DFT results

compound	space group	case	theory	remark	result	observed
Cs1 Lu1 S2	P63/mmc	-	LDA	-	computed electronic band gap 1.8 eV	-
S1 Se1 Zr1	P63mc	neutral Zr self-interstitial (Zr_i), 24-atom simulation cell, with respect to the elemental phases	PET-OMat-S (machine-learned potential)	doubtful: it includes the strain energy of another functional's geometry	formation energy -3.8 eV	-
Ge1 O4 Sn2 Zn1	Pm	2D sheet, 2-layer slab	vdW-DF-cx	-	computed electronic band gap 1.2 eV	-
S2 V1	P-3m1	2D sheet, 1 monolayer	LDA	-	cleaving energy 0.4 J/m^2	-
Bi1 Hf3 P2 Ru3	P-6	-	SCAN	-	near-Fermi-level density of states (DOS, window half-width ≈ 0.4 eV) 0.435 states/eV per atom	-
Ge2 Sc1 V1	Pmn21	(100) facet, 3.7 Å thin film	GGA-PBE	-	γ_surf 1.3 J/m^2	-
Al2 Ge1 O7 Si1	Cm	(010) facet, 7.8 Å thin film	r²SCAN	-	computed minimum vertical band gap 3.696 eV	-
Al1 N3 Sc1 Y1	P3m1	(11-20) facet, 9.5 Å thin film	r²SCAN	-	electron affinity χ 1.9 eV	-
hcp Ag	P63/mmc	-	EAM (force field)	-	atomic volume 17 Å3/atom	volume 17.81 Å³/atom (diffraction)
Al1 Ga1 Mn1 Se4	R3m	2D sheet, 1 monolayer	vdW-DF-C09	-	magnetization M 0.6 μB/atom	-
Ni1 Pt1 Sb2 Y2	P-4m2	-	PBE+U	-	atomic volume 23 Å3/atom	-
LiNbO3-type LiTaO3	-	neutral Ta-on-Li antisite defect (Ta_Li), 40-atom simulation cell, with respect to the elemental phases	revPBE	doubtful: it includes the strain energy of another functional's geometry	formation energy 4.4 eV	-
Co4 Hf1 Si4 Zr1	Cmmm	-	MACE-MPA-0 (machine-learned potential)	-	atomic volume 14 Å3/atom	-
Hf1 O4 Ti1	C2/m	(100) facet, 15.4 Å thin film	MACE-MPA-0+D3(BJ) (machine-learned potential)	-	γ_surf 1.2 J/m^2	-
Zn3S2Se	P3m1	(11-20) surface, 5.8 Å film	GGA-PBEsol	-	γ_surf 0.5 J/m^2	-
Li8Au4Ga2AsP	Pm	-	r²SCAN	doubtful: it includes the strain energy of another functional's geometry	formation enthalpy -0.5 eV/atom	-
wurtzite AlN	P63mc	(10-10) surface, 10.8 Å film	GGA-PBEsol	-	average nearest-neighbor distance 1.841 Å; separation of the film's two opposite outermost atomic planes 8.904 Å; separation of the closest pair of atoms 1.770 Å	-
Al1 Ru1 W1	P3m1	neutral W-on-Ru antisite defect (W_Ru), 27-atom supercell	r²SCAN	-	near-Fermi-level density of states (DOS, window half-width ≈ 0.4 eV) 0.579 states/eV per atom	-
Si	C2/m	(001) facet, 11.0 Å slab, dangling bonds saturated with H	HSE06@PBE	-	computed minimum vertical band gap 2.022 eV	bulk Si (crystalline silicon, Fd-3m): smallest direct gap 3.35 eV (E0' transition)
α-Ga2O3	R-3c	-	r²SCAN+D4	doubtful: it includes the strain energy of another functional's geometry	formation enthalpy -2.1 eV/atom	Ga2O3 (C2/m): formation enthalpy -2.2 eV/atom (298 K)
Ta3N5	Cmcm	(001) surface, 20.7 Å film	PBE0@PBE	-	valence band maximum below the vacuum level 5.8 eV	Ta3N5 (orthorhombic, Cmcm): ionisation energy 6.2 eV (nanostructure, UPS)
anatase HfO2	-	(100) facet, 6.0 Å thin film	HSE06@PBE	-	computed electronic band gap 5.9 eV	bulk HfO2 (monoclinic, P21/c): band gap 5.7 eV
Al2 As1 P1	R3m	P-site S (S_P), 1 of 7 replaced	SevenNet-l3i5 (machine-learned potential)	-	substitution energy E_sub -0.3 eV	-
Al1 Cu2 In1 O4	P-3m1	-	PBEsol+U	doubtful	m_h* (harmonic average over directions) 2.381 mₑ	-